DFT results

With r2SCAN+SOC, we obtain for monoclinic Ga2AlInAs3Sb (Cm, No. 8) a computed VBM–CBM gap of 0.00 eV.
Calculations on hexagonal V2Ru3Zr3Si (P-6, No. 174) with DFT (r2SCAN) yield a computed VBM–CBM gap of 0.00 eV.
With HSEsol, we obtain for TaVO5 (Pmn21) a computed VBM–CBM gap of 3.16 eV.
Calculations on a freestanding sheet of monoclinic Sb6Se2Te7 (C2/m, No. 12) (1 layer) with hybrid DFT (HSE06) yield a computed VBM–CBM gap of 1.05 eV.
Calculations on monoclinic GaAlIn4PAs5 (Cm, No. 8) with hybrid DFT (HSE06) yield a computed VBM–CBM gap of 0.97 eV.
Calculations on the (10-10) surface of wurtzite ZnO (P63mc) (11.2 Å film) with HSE06@PBE yield a computed VBM–CBM gap of 2.57 eV. Experiment gives bulk ZnO (wurtzite, P63mc) a band gap of 3.4 eV (300 K).
With PBE0@PBE, we obtain for CsTlPb2Br6 (Pmn21) a computed VBM–CBM gap of 4.32 eV.
Calculations on a monoclinic Al3Ga2NP4(010) slab (Cm, No. 8) (3.7 Å film) with DFT (PBEsol) yield a computed VBM–CBM gap of 2.28 eV.
With GW (G0W0 from PBE), we obtain for monoclinic Mo3WTe3S2Se3 (Pm, No. 6) a computed VBM–CBM gap of 1.08 eV.
With HSE06@PBE, we obtain for monoclinic Hf3S4Se2 (C2/m, No. 12) a computed VBM–CBM gap of 1.43 eV.
With HSE06@PBE, we obtain for the (10-10) surface of wurtzite AlN (P63mc) (10.8 Å film) a computed VBM–CBM gap of 3.90 eV. Measurements on bulk AlN (2H, P63mc) find a band gap of 6.2 eV (300 K).
With hybrid DFT (HSE06), we obtain for a freestanding sheet of tetradymite-type Sb2SeTe2 (R-3m, No. 166) (2 layers) a computed VBM–CBM gap of 0.63 eV. When bulk Sb2SeTe2 (R-3m) is measured, the band gap is 0.34 eV (296 K, optical transmission).
Calculations on tetragonal Zr4CaSrBa2O12 (I4/mmm, No. 139) with HSE06@PBE yield a computed VBM–CBM gap of 5.06 eV.
Calculations on SiS2-type beryllium dibromide with hybrid DFT (HSE06) yield a computed VBM–CBM gap of 6.47 eV.
With HSE06@PBE, we obtain for WMoTe4 (Cm) a computed VBM–CBM gap of 1.25 eV.
With rSCAN, we obtain for a freestanding sheet of rhombohedral Ga2TeSe (R3m, No. 160) (2 layers) a computed VBM–CBM gap of 1.34 eV. In the lab, GaTe0.5Se0.5 (alloy, monoclinic, C2/m) shows a band gap of 1.8 eV (nanostructure, photoluminescence).
Calculations on a sheet of MgZnCl4 (C2/m) (4 layers) with DFT (LDA) yield a computed VBM–CBM gap of 4.14 eV.
Calculations on monoclinic TiHfS4 (P2/m, No. 10) with hybrid DFT (HSE06) yield a computed VBM–CBM gap of 0.81 eV.
Calculations on a rutile germanium(IV) oxide(100) slab (6.7 Å film) with HSE06@PBE yield a computed VBM–CBM gap of 3.80 eV. Experiment gives bulk GeO2 (rutile, P42/mnm) a band gap of 4.68 eV (10 K, optical absorption).
With PBE0@PBE, we obtain for cubic Ga4ZnMgO8 (F-43m, No. 216) a computed VBM–CBM gap of 5.04 eV. Experimentally, Ga4ZnMgO8 (alloy, Fd-3m) has a band gap of 4.75 eV (optical absorption).
Calculations on tetragonal zinc orthogermanate (I-42d, No. 122) with DFT (PBEsol) yield a computed VBM–CBM gap of 1.95 eV. In the lab, Zn2GeO4 (R-3) shows a band gap of 4.9 eV (300 K).
Calculations on a hexagonal HCdOCl(11-20) slab (P63mc, No. 186) (7.3 Å film) with HSE06@PBE yield a computed VBM–CBM gap of 4.61 eV.
With hybrid DFT (HSE06), we obtain for orthorhombic diantimony triselenide (Pnma, No. 62) a computed VBM–CBM gap of 1.23 eV. In experiments on it, the band gap is 1.2 eV (orthorhombic).
With DFT (PBE), we obtain for ThCr2Si2-type Co2SrP2 (I4/mmm, No. 139) a computed VBM–CBM gap of 0.00 eV.